First-principles data

When silver at the nickel position in ilmenite NiTiO3 [#148] (1 out of 8) is calculated with DFT (PBEsol) (remark: not the ground state), the substitution energy is 2.06 eV.
We ran HSE06 hybrid DFT on a neutral phosphorus antisite on the aluminum site in ordered Ga0.5Al0.5P0.75Sb0.25 [#5] (supercell of 32 atoms) and found that its theoretical gap between filled and empty levels is 0.414 eV, its net spin moment of the cell is 0.000 μB and its largest spin moment on one atom is 0.000 μB.
When silicon at the gallium position (site 4 of 5) in ordered In0.375Ga0.625Se0.75S0.25 [#6] (1 out of 10) is calculated with DFT-LDA (remark: doubtful: it includes the strain energy of another functional's geometry), the substitution energy is 1.52 eV.
When Cs2ThI6 [#164] is calculated with DFT (PBEsol), the formation energy is -1.62 eV per atom.
When iron at the copper position in Cu2CdSnTe4 [#121] (doped with 25% iron) is calculated with r2SCAN50 (remark: doubtful: the cells may be in different spin or electronic states, so their differences needn't come from the stated change), the theoretical widest gap near the Fermi level is 0.981 eV, the theoretical gap between filled and empty levels is 0.000 eV, the net spin moment of the cell is 3 μB and the largest spin moment on one atom is 3.679 μB.
We ran DD-r2SCANH on a neutral tellurium antisite on the sulfur site (site 1 of 3) in Cd4Hg2S5Te [#21] (supercell of 24 atoms) and found that its theoretical widest gap near the Fermi level is 1.353 eV and its theoretical gap between filled and empty levels is 1.353 eV.
We ran GFN1-xTB (tight binding) on rocksalt GaAs [#225] and found that its longitudinal speed of sound in a polycrystal is 4.069 km/s, its transverse speed of sound in a polycrystal is 1.959 km/s and its elastic Debye temperature is 243.2 K. Experimentally, GaAs (F-43m) has a longitudinal speed of sound of 5.24 km/s, a transverse speed of sound of 3.35 km/s (single crystal, 300 K, piezoelectrically active shear mode) and a Debye temperature of 350 K.
We ran DFT (PBEsol) on a neutral sulfur monovacancy (site 4 of 6) in ordered W0.75Mo0.25S1.5Te0.5 [#156] (36-atom supercell, referenced to the pure elements) (remark: doubtful: it includes the strain energy of another functional's geometry) and found that its formation energy is 3.72 eV.
When magnesium at the indium position in Cs2RbInI4 [#10] (1 out of 4) is calculated with mBEEF, the net spin moment of the cell is 1.01 μB and the largest spin moment on one atom is 0.200 μB.
We ran DFT (PBEsol) on ordered In0.6Ga0.4P0.2As0.8(010) [#8] (thickness t = 8.3 Å) and found that its ionization potential is 5.01 eV.
We ran DFT (PBEsol) on Pd8CuAuIn6 [#139] and found that its formation energy is -0.44 eV per atom.
When hcp Sn(10-11) (thickness t = 10.2 Å) is calculated with LDA (VWN), the density of states within about 0.2 eV of the Fermi level is 0.632 states/eV per atom.
We ran r2SCAN meta-GGA on germanium at the gallium position in Ti3GaCN [#164] (1 out of 8) and found that its substitution energy is -0.13 eV.
When the (11-20) surface of Fe7Co [P-6m2] (6.1 Å film) is calculated with DFT (PBEsol) (remark: doubtful), the work function is 4.21 eV.
We ran PET-OMat-S (machine-learned potential) on bismuth at the tin position in CdGa2SnO6 [#15] (1 out of 4) and found that its substitution energy is 2.24 eV.
We ran PBEsol+DMFT on a 2D sheet of Zr3NbS8 [#166] (1-layer-thick film) and found that its largest lasting moment of a d shell in the paramagnet is 0.330 μB, its largest instantaneous moment of a d shell is 1.676 μB and its mass enhancement of the quasiparticles is 1.149.
When a neutral oxygen monovacancy (2-fold site) in K2MoO3S [#12] (supercell of 28 atoms) is calculated with WC, the theoretical gap between filled and empty levels is 0.864 eV.
We ran DFT (PBEsol) on VCrRuGa [#216] (remark: doubtful) and found that its elastic Debye temperature is 461.8 K.
We ran r2SCAN meta-GGA on phosphorus at the oxygen position (site 4 of 5) in RbLaW2O8 [#12] (1 out of 16) (remark: doubtful: differences from other cells or methods may come from unequal k-meshes, smearings or other settings) and found that its largest spin moment on one atom is 0.382 μB.
We ran vdW-DF2 on a neutral cobalt monovacancy in Fe4Co4Ni5 [#87] (supercell of 26 atoms) and found that its density of states within about 0.4 eV of the Fermi level is 1.030 states/eV per atom, its spin polarisation near the Fermi level is -54.00 %, its net spin moment of the cell is 38.19 μB and its largest spin moment on one atom is 2.686 μB.
We ran WC on Nb3MoCN2 [Immm] (remark: doubtful: it includes the strain energy of another functional's geometry) and found that its formation energy is -1.00 eV per atom.
When Cs2TlCl5(100) [#107] (thickness t = 11.6 Å) is calculated with r2SCAN meta-GGA, the theoretical band gap is 2.73 eV.
When a 2D sheet of HfZrNbS6 [#149] (4-layer stack) is calculated with r2SCAN+D3(BJ), the mean distance to the nearest neighbour is 2.500 Å, the height between the outermost atoms is 20.54 Å and the mean spacing of the layers is 5.862 Å.
We ran PET-OMat-S (machine-learned potential) on IrCoGe2 [#123] and found that its formation energy is 0.00 eV per atom.
We ran AM05 on LaTiO3(001) [#12] (thickness t = 11.7 Å) and found that its electron affinity is 1.30 eV.
We ran GW (G₀W₀@r2SCAN) on beryllium at the sulfur position in GaS [#166] (1 out of 14) and found that its theoretical widest gap near the Fermi level is 2.114 eV and its theoretical gap between filled and empty levels is 2.114 eV. As measured, GaS (3-layer polytype, R-3m) has a band gap of 2.55 eV (film, room-temperature photoluminescence).
When silver at the tungsten position in hexagonal WO3 [#191] (doped with 11.1% silver) is calculated with r2SCAN+rVV10, the theoretical widest gap near the Fermi level is 0.272 eV and the theoretical gap between filled and empty levels is 0.000 eV. When WO3 (hexagonal, P6/mmm) is measured, the optical gap is 3.17 eV (nanostructure, hydrothermal nanosheet film grown with 20% ethanol, UV-Vis Tauc plot).
We ran r2SCAN+rVV10 on a sheet of Ge2SnF8 [C2/m] (1 layer) and found that its electron affinity is 3.25 eV.
We ran SOGGA on the (10-10) surface of Mo3Co3Al2 [R32] (8.0 Å film) (remark: doubtful: it includes the strain energy of another functional's geometry) and found that its surface energy is 2.64 J/m².
When erbium at the indium position in InGa5P3As3 [#156] (1 out of 4) is calculated with DFT (PBEsol) (remark: doubtful), the net spin moment of the cell is 2.834 μB and the largest spin moment on one atom is 2.633 μB.
We ran r2SCAN meta-GGA on Fe4Co [Fmmm] and found that its density of states within about 0.2 eV of the Fermi level is 0.495 states/eV per atom, its spin polarisation near the Fermi level is -48.93 % and its largest spin moment on one atom is 2.803 μB.
When VRh4Pt4 [I4/mmm] is calculated with r2SCAN meta-GGA, the volume is 14.3 Å³ per atom.